First-principles data

r²SCAN predicts that ordered Fr2Se0.5S2.5 (Cm) (remark: without LO-TO splitting) has a top optical phonon of 461 cm-1. HSE gives NiCuGa (Amm2) (remark: without LO-TO splitting) a top optical phonon of 314 cm-1. GGA-PBEsol gives Ca2Os2Ge2C (C2/m) (+1.2% shear strain between [010] and [001]) (remark: without LO-TO splitting) a top optical phonon of 946 cm-1. GGA-PBEsol gives In3Ga2P4As (Imm2) ((001) in-plane biaxial strain of -1.5%) (remark: without LO-TO splitting) a top optical phonon of 353 cm-1. r²SCAN gives In2GaAlSe4 (C2) ((001) in-plane biaxial strain of +1.5%) (remark: without LO-TO splitting) a top optical phonon of 359 cm-1. r²SCAN gives LiSbS (C2/m) (P = 3 GPa) (remark: without LO-TO splitting) a top optical phonon of 426 cm-1. HSE predicts that Rh7Ga (Fm-3m) (uniaxial strain ε = +2.4% along [001]) (remark: without LO-TO splitting) has a top optical phonon of 260 cm-1. PET-OMat-S (machine-learned potential) gives Y2Hf2GeSi (P4mm) (remark: without LO-TO splitting) a top optical phonon of 255 cm-1. PET-OMat-S (machine-learned potential) predicts that Pb3MgGeTe5 (R3m) (remark: without LO-TO splitting) has a top optical phonon of 209 cm-1. GGA-PBEsol predicts that Sr2Ca2Bi2S (I4/mmm) (remark: without LO-TO splitting) has a top optical phonon of 395 cm-1. GGA-PBEsol gives KBiTe2 (R3m) (remark: without LO-TO splitting) a top optical phonon of 132 cm-1. PET-OMat-S (machine-learned potential) gives Sn2Si3 (Cm) (remark: without LO-TO splitting) a top optical phonon of 457 cm-1. CHGNet 0.3.0 (machine-learned potential) predicts that TiGaSi (Cmcm) (+0.8% uniaxial strain along [010]) (remark: without LO-TO splitting) has a top optical phonon of 363 cm-1. rev-vdW-DF2 gives trigonal selenium ((0001) in-plane biaxial strain of +1.5%) (remark: without LO-TO splitting) a top optical phonon of 200 cm-1. Experiment gives unstrained Se (trigonal, P3121) a highest zone-centre phonon of 29.5 meV (A1 mode, Raman). optPBE-vdW predicts that indium(III) antimonide-IV (Cmcm) (remark: without LO-TO splitting) has a top optical phonon of 146 cm-1. When InSb (zinc blende, F-43m) is measured, the highest zone-centre phonon is 180 cm⁻¹ (Raman spectroscopy). SevenNet-0 (machine-learned potential) gives RbCs2TeF (P4/mmm) (remark: without LO-TO splitting) a top optical phonon of 137 cm-1. GGA-PBEsol gives TiZr2 (P6/mmm) (remark: without LO-TO splitting) a top optical phonon of 174 cm-1. r²SCAN predicts that Ba3NbSn2O9 (P-3m1) (remark: without LO-TO splitting) has a top optical phonon of 638 cm-1. PET-OMat-S (machine-learned potential) predicts that Ag2CuIn (Imm2) (remark: doubtful; without LO-TO splitting) has a top optical phonon of 158 cm-1. HSE predicts that Ca2GaNbO6 (I4/m) (remark: without LO-TO splitting) has a top optical phonon of 861 cm-1. GGA-PBEsol predicts that RuCuAl (I4mm) (remark: without LO-TO splitting) has a top optical phonon of 305 cm-1. PET-OMat-S (machine-learned potential) gives NiCu3Ga2 (P-3m1) (remark: without LO-TO splitting) a top optical phonon of 261 cm-1. SevenNet-0+D3(BJ) (machine-learned potential) predicts that silicon diselenide (P-3m1) (remark: without LO-TO splitting) has a top optical phonon of 412 cm-1. In experiments on SiSe2 (bulk chain structure of edge-sharing tetrahedra, Ibam), the highest zone-centre phonon is 515 cm⁻¹ (Raman). GGA-PBEsol predicts that VNi (P21/m) (+1.6% uniaxial strain along [010]) (remark: without LO-TO splitting) has a top optical phonon of 291 cm-1. SevenNet-l3i5 (machine-learned potential) predicts that barium monoferrite (BaFe2S4) (remark: without LO-TO splitting) has a top optical phonon of 426 cm-1. r²SCAN gives LiAcPb2Se4 (I4/mmm) (remark: without LO-TO splitting) a top optical phonon of 157 cm-1. rVV10 predicts that zirconium triselenide (P21/m) ((001) in-plane biaxial strain of -1.5%) (remark: without LO-TO splitting) has a top optical phonon of 271 cm-1. Experimentally, unstrained ZrSe3 (monoclinic quasi-1D ZrSe3, P21/m) has a highest zone-centre phonon of 302 cm⁻¹ (300 K, Raman scattering). r²SCAN gives Cu2HfP2 (P-3m1) (remark: without LO-TO splitting) a top optical phonon of 360 cm-1. rVV10 predicts that Sc2SnS4 (R-3m) (on the lattice of Sc2GeS4) (remark: without LO-TO splitting) has a top optical phonon of 351 cm-1. GFN1-xTB (tight binding) gives Ga2AlBP4 (Amm2) (remark: without LO-TO splitting) a top optical phonon of 499 cm-1. WC predicts that Y4AuZn (P4/mmm) (remark: without LO-TO splitting) has a top optical phonon of 150 cm-1. GGA-PBEsol gives magnesium tin nitride (Cm) (remark: without LO-TO splitting) a top optical phonon of 659 cm-1.